DFT results

Q: What does HSE06 give for Zn15GeS16 (I-43m, cubic)?
A: The calculated band gap is 2.21 eV.

Q: What does HSEsol give for Mg23Sb2Se15S8 (P1, triclinic)?
A: The calculated band gap is 1.69 eV.

Task: estimate the DD-r²SCANH with spin-orbit coupling result for ZnInAl4As5Te (Pmc21).
Answer: calculated band gap 2.32 eV

Q: What does r²SCAN give for Ta35MoN18 (Cm, monoclinic)?
A: The calculated band gap is 0.00 eV.

Q: What does HSE06 give for Ta5V16S40 (Pm, monoclinic)?
A: The calculated band gap is 0.62 eV.

Task: estimate the HSEsol result for Sr3PbO4 (R3m, rhombohedral).
Answer: calculated band gap 2.69 eV

Task: estimate the HSE06 with spin-orbit coupling result for BiScO3 (R3c).
Answer: calculated band gap 3.83 eV

Q: What does HSE06 give for Li10Mg3Zn7N10 (C222, orthorhombic)?
A: The calculated band gap is 2.45 eV.

Q: What does HSE06 give for InGaSbAs (Pna21)?
A: The calculated band gap is 0.61 eV.

Q: What does HSE06 give for SbAsO4 (P2_1/c, monoclinic)?
A: The calculated band gap is 4.34 eV.

Task: estimate the r²SCAN result for GaAsO4 (P-1, triclinic).
Answer: calculated band gap 3.32 eV

Task: estimate the HSE06 result for Mg2WMoN4 (Pbcm, orthorhombic).
Answer: calculated band gap 1.39 eV

Q: What does r²SCAN+rVV10 give for HgCdTe2 (R3m, rhombohedral)?
A: The calculated band gap is 0.17 eV.

Task: estimate the r²SCAN result for Ti11Si5 (I422).
Answer: calculated band gap 0.00 eV

Task: estimate the GGA-PBEsol result for Cs2Mg2RhSb3O12 (P-4).
Answer: calculated band gap 1.25 eV

Q: What does r²SCANh give for orthorhombic LiO2?
A: The calculated band gap is 1.66 eV.

Task: estimate the HSE06 result for ZnAl2As2Te (Pca2_1, orthorhombic).
Answer: calculated band gap 2.36 eV

Q: What does HSE06 give for SnO(SO4) (P-1, triclinic)?
A: The calculated band gap is 4.35 eV.

Q: What does HSE06 give for Ba8Bi4Sc3GaO24 (Pm-3m, cubic)?
A: The calculated band gap is 2.57 eV.

Task: estimate the r²SCAN result for CuZnSc2GaO6 (P21/m).
Answer: calculated band gap 1.92 eV

Task: estimate the HSE06 result for Ag2MoO4 (Pnnm, orthorhombic).
Answer: calculated band gap 2.40 eV
In experiments on Ag2MoO4 (Fd-3m), the optical gap is 3.38 eV (the highest of five samples, the lowest being 3.30 eV, at an unstated temperature, by diffuse reflectance, on a powder).

Task: estimate the HSE06 result for Ba4Ta6O19 (I23, cubic).
Answer: calculated band gap 3.40 eV

Task: estimate the HSE06 result for Cs4Bi2O5 (C2/m, monoclinic).
Answer: calculated band gap 3.52 eV

Task: estimate the r²SCAN result for La4O4(O2)3 (C2/m, monoclinic).
Answer: calculated band gap 0.76 eV